First-principles data

crystal & space group & system & measured & theory & longitudinal sound speed in the polycrystalline material [km s⁻¹] & shear sound speed (polycrystalline) [km s⁻¹] & Debye temperature from elastic wave velocities [K] \\
\hline
AlSb & F-43m & +1.5% uniaxial strain along [001] & unstrained AlSb (F-43m): longitudinal speed of sound 4.85 km/s (298 K), transverse speed of sound 2.84 km/s, Debye temperature 292 K (referred to 0 K) & GGA-PBEsol & 4.652 & 2.627 & 282.1 \\
ZnTe & F-43m & +0.5% biaxial strain in the (001) plane & unstrained ZnTe (F-43m): longitudinal speed of sound 3.8 km/s (298 K); unstrained ZnTe (zincblende, F-43m): Debye temperature 223 K (from elastic constants, low-temperature limit) & GGA-PBEsol & 3.811 & 2.053 & 224.7 \\
Mg$_2$SrN$_2$ & P$\bar{3}$m1, no. 164 & +1.6% (0001) biaxial strain & - & GGA-PBEsol & 7.008 & 4.349 & 584.7 \\
ordered CuI$_{0.25}$Cl$_{0.75}$ & P$\bar{4}$3m, no. 215 & - & - & GGA-PBE & 3.635 & 1.591 & 190.8 \\
Pt$_3$Ir & Pm$\bar{3}$m, no. 221 & - & - & GGA-PBEsol & 4.592 & 2.244 & 306.1 \\
AlGa$_2$N$_3$ & P3m1, no. 156 & +1% (0001) biaxial strain & - & GGA-PBEsol & 7.971 & 4.604 & 678.7 \\
Cu$_2$Pt & Fd$\bar{3}$m, no. 227 & - & - & PET-OMAD-S (machine-learned potential) & 4.459 & 2.095 & 303.3 \\
antifluorite Mg$_2$Si & - & - & Debye temperature 570 K (from elastic constants, resonant ultrasound) & GGA-PBEsol & 7.671 & 4.818 & 571.8 \\